Formula  Symmetry  Case  Method  Theoretical minimum direct band gap [eV]  experiment
CsTlI2  P-3m1, #164  -  GLLB-SC  5.222  -
alpha-cristobalite silica  -  (001) surface plane, film thickness 7.1 Å  PBE0@PBE  6.232  bulk SiO2 (P42/mnm): optical gap = 8.75 eV (single crystal, 290 K, optical absorption threshold)
NaLiAl2O4  C2/m  -  HSE06@PBE  7.386  -
SnSSe  P-3m1  -  HSE06@PBE  1.710  -
Sn2S3Se  Cm, #8  atomically thin sheet, layer count 1  HSE06@PBE  1.949  -
aluminum oxide  R-3, #148  -  RPBE  5.985  Al2O3 (R-3c): band gap = 8.8 eV
InAlPAs  R3m, #160  (11-20) surface plane, film thickness 8.1 Å  HSE06@PBE  2.213  -
HfZrO4  P21  (001) surface, 10.5 Å film  PBEsol  2.341  -
ZrSSe  P-3m1, #164  -  rev-vdW-DF2  1.175  -
AlAs  -  (110) film, about 8 Å thick  HSE06  2.347  -
In2GaAs3  I-4m2, #119  (100) surface plane, film thickness 4.2 Å  PBE  1.150  -
PbBi2Se4  R-3m, #166  atomically thin sheet, 2-layer slab  PBE  0.501  bulk PbBi2Se4 (R-3m): band gap = 0.32 eV
In2PSb  P3m1  (11-20) surface, 8.7 Å film  r2SCAN  1.402  -
tetragonal hafnia  -  -  PBE  4.708  HfO2 (phase not stated): smallest direct gap = 5.9 eV
1T-PtSe2  P-3m1  sheet, 3 layers  optB88-vdW  0.742  -
HfPt2S6  P-31m, #162  atomically thin sheet, 2-layer slab  HSE06@PBE  2.306  -